Calculated properties

Si2GeN4 in P21/m
functional: HSE03
theoretical lowest direct bandgap: 4.919 eV

GaAlO3 in R3m, -0.8% biaxial strain in the (11-20) plane
functional: DFT-PBE
theoretical lowest direct bandgap: 2.819 eV
observed: GaAlO3 (alloy, R-3c): band gap = 6.45 eV (film, XPS energy-loss onset)

3C-silicon carbide in F-43m, No. 216
functional: DFT (LDA)
theoretical lowest direct bandgap: 4.532 eV
observed: smallest direct gap = 5.8 eV (3C, X5v-X1c critical point transition, assigned with band calculation, reflectivity)

Mg2O6SnZr in P4/mmm, No. 123
functional: DFT (LDA)
theoretical lowest direct bandgap: 0.949 eV